DFT results

With HSE03, we obtain for TiPdSi(110) in F$\bar{4}$3m (10.3 Å thick) (remark: doubtful: the step to a band edge, which was taken from another method's bands, may not hold here) a calculated band gap of 0.3 eV.
Calculations on Cd$_{2}$SSe(11$\bar{2}$0) in R3m (8.4 Å thick) with PBE+D4 yield a calculated band gap of 1.6 eV.
With HSE06@PBE, we obtain for a sheet of InGaSe2 in R3m (2 layers) a calculated band gap of 1.7 eV.
With PBE, we obtain for the (001) surface of RhGe in Pnma (12.9 Å film) a calculated band gap of 0.0 eV. As measured, bulk RhGe (Pnma) has a band gap of 0 eV (a metal, no gap).